DFT results

Task: estimate the revPBE+D3 result for B2 RuAl [Pm-3m].
Answer: V/N 12.9 Å³ per atom
In experiments on RuAl (Pm-3m), the volume is 13.39 Å³/atom (diffraction).

Task: estimate the r2SCAN0 result for demicheleite-(Br) (BiSBr).
Answer: V/N 28.6 Å³ per atom
As measured, it has a volume of 26.00 Å³/atom (diffraction).

Task: estimate the optB86b-vdW result for Rh2O3 [R-3c].
Answer: V/N 10.6 Å³ per atom

Q: What does r2SCAN+D3 give for orthorhombic Cs2SO4?
A: The V/N is 19.9 Å³ per atom.
Measurements on it find a volume of 20.13 Å³/atom (diffraction).

Task: estimate the BEEF-vdW result for antifluorite K2S.
Answer: V/N 35.5 Å³ per atom
In the lab, K2S (Fm-3m) shows a volume of 33.65 Å³/atom (diffraction).

Q: What does optB86b-vdW give for KSi2P3 [C2/c]?
A: The V/N is 22.4 Å³ per atom.
Experiment gives it a volume of 22.44 Å³/atom (296 K, diffraction).

Q: What does AM05 give for Ga1 Te2 Tl1 [I4/mcm]?
A: The V/N is 30.3 Å³ per atom.
As measured, it has a volume of 30.48 Å³/atom (diffraction).

Q: What does rev-vdW-DF2 give for NaInTe2 [I4/mcm]?
A: The V/N is 30.9 Å³ per atom.
As measured, NaInTe2 (I4/mcm) has a volume of 31.53 Å³/atom (diffraction).

Q: What does revPBE give for C15 HfV2 [Fd-3m]?
A: The V/N is 16.6 Å³ per atom.
Experimentally, HfV2 (Fd-3m) has a volume of 16.54 Å³/atom (diffraction).

Q: What does r2SCAN0 give for Ruddlesden–Popper Sr3Ti2O7 [I4/mmm]?
A: The V/N is 12.7 Å³ per atom.
Measurements on it find a volume of 12.92 Å³/atom (diffraction).

Q: What does DFT-PBE give for SbSBr [Pnma] (remark: it relaxed far from the starting structure)?
A: The V/N is 31.1 Å³ per atom.
In experiments on it, the volume is 26.01 Å³/atom (diffraction).

Task: estimate the PBE0 result for kesterite Cu2ZnGeS4.
Answer: V/N 18.9 Å³ per atom

Task: estimate the DFT (r2SCAN) result for As1 H6 N1 O4 [I-42d].
Answer: V/N 9.3 Å³ per atom
Experiment gives it a volume of 9.53 Å³/atom (diffraction).

Task: estimate the PBE0 result for L21 Co2MnSn.
Answer: V/N 14.6 Å³ per atom
Measurements on Co2MnSn (Fm-3m) find a volume of 13.57 Å³/atom (diffraction).

Q: What does DFT (r2SCAN) give for tetragonal TlInSe2 [I4/mcm]?
A: The V/N is 28.8 Å³ per atom.
In the lab, TlInSe2 (I4/mcm) shows a volume of 27.77 Å³/atom (diffraction).

Q: What does HSE06+D3 give for cubic CaTiO3 [Pm-3m]?
A: The V/N is 11.1 Å³ per atom.
In experiments on CaTiO3 (Pnma), the volume is 11.17 Å³/atom (298 K, diffraction).